At the revTPSS level, the vanadium carbide V₄C₃ in Cmmm shows a net magnetic moment μ of 0.00 μ_B/atom.

At the r2SCAN level, the gallium oxide GaO in Imm2 shows a shear elastic modulus of 44 GPa and a Young's modulus of 110 GPa.

At the r2SCAN level, CaLaCo4As4 in P4/mmm shows a mass density of 7.07 g/cm^3, a ΔE vs. competing phases of 33 meV atom⁻¹, an atomization energy per atom of 4.32 eV/atom and a D(EF) of 0.49 per eV per atom.

At the r²SCAN+rVV10 level, the niobium palladium telluride NbPdTe₅ in Pnma shows a ΔEf of -0.41 eV/atom.

According to r2SCAN, CaAg₂ intermetallic in Imma has a ΔEf of -0.28 eV/atom. Measurements on it find a formation enthalpy of -72.31 kJ/mol (KHg2 type, solution calorimetry).

According to r²SCAN, against HSE06's band edges, interstitial Cl in Hf3ZrO8 in P-1 has a donor transition level below the conduction band minimum of 3.69 eV, an acceptor CTL w.r.t. VBM of 1.82 eV and a min(ET − EV, EC − ET) for the deepest defect level of 1.82 eV.

According to r2SCAN, the niobium gallium antimonide Nb₅GaSb₂ in I4/mcm has an atomic volume of 18.3 A^3/atom.

According to r2SCAN, Ca₂Zn₁₇ intermetallic in R3̄m has a shear elastic modulus of 47 GPa and a Young's modulus of 118 GPa.

According to r²SCAN+U, FeAlO(PO₄) in P2₁/c (remark: the magnetic order is undecided) has a net magnetic moment μ of 0.00 μ_B/atom.

According to HSE06 with spin-orbit coupling, Bi₁₅SbO₂₄ in P1 has a HSE06+SOC band gap of 3.09 eV, a VB-edge spin splitting Δv from HSE06 of 1 meV, a linear spin-splitting coefficient at the valence band maximum (HSE06) of 0.10 eV Å, a proportion of Rashba-type spin texture at the VB edge calculated with HSE06 of 80 %, a fraction of the valence-band-edge spin texture along a single axis (HSE06) of 76 % and an overall weight of one spin axis in the VB-edge spin texture with the HSE06 hybrid functional of 76 %.

At the r2SCAN level, the lanthanum copper oxide La₃CuO in Cmcm shows an atomic volume of 24.4 A^3/atom.

At the r²SCAN+rVV10 level, the titanium vanadium selenide TiVSe₄ in P2/m shows an exfoliation energy per unit area of 22.5 meV Å⁻² and a non-dispersion part of the exfoliation energy of 5.21 meV Å⁻².

According to r2SCAN, the (111) surface of La4Rh3Au in Pmm2 has a surface energy of 0.83 J m⁻².

At the r2SCAN level, GeSe2 in Fdd2 shows an atomic volume of 30.6 A^3/atom.

According to HSE06, the lanthanum tin oxide La₂Sn₂O₇ in P1̄ has a computed smallest direct gap of 3.92 eV. Experiment gives La2Sn2O7 (pyrochlore, Fd-3m) a band gap of 4.5 eV.

At the r²SCAN+rVV10 level, the (11̄2) surface of zirconium copper oxide Zr₆CuO in P1̄ shows a surface energy of 1.82 J m⁻².

At the HSE06 level, the copper cadmium aluminum selenide CuCd₂AlSe₄ in I4̄ shows a computed energy band gap of 1.68 eV.

At the r2SCAN level, the magnesium indium bromide MgInBr₃ in Pnma shows an atomic volume of 29.4 A^3/atom. Experiment gives MgInBr3 (Pnma) a volume of 28.69 Å³/atom (diffraction).

At the r2SCAN level, the (010) surface of MoRh₂ intermetallic in Pnma shows a surface energy of 2.64 J m⁻².

According to r²SCAN+U+rVV10, hexagonal GeSb₂Te₄ in R3̄m (remark: without spin-orbit coupling) has a computed energy band gap of 0.33 eV.

According to r2SCAN, the barium strontium oxide Ba₃SrO₄ in Pm3̄m has a self-trapped hole level depth of 1.07 eV, an energy gain upon hole self-trapping of 0.45 eV and a depth of the self-trapped hole level on O of 1.07 eV.

According to r²SCAN+rVV10, a (110)-oriented Be₂SnSiAs₄ surface in I4̄ has a semi-local DFT electron affinity (EA) of 4.30 eV and a semilocal ionization energy of 5.21 eV.

At the r²SCAN, harmonic level, ZnRh2O4 in Fd-3m (element: O) shows an RMS displacement of O along one axis at 298 K (r2SCAN) of 0.068 Å.

At the the study of adsorption in HSE06 (starting from r²SCAN's structures) level, the (112̄) surface of calcium indium fluoride CaInF₅ in C2/c shows a CO adsorption energy (HSE06) of -0.349 eV.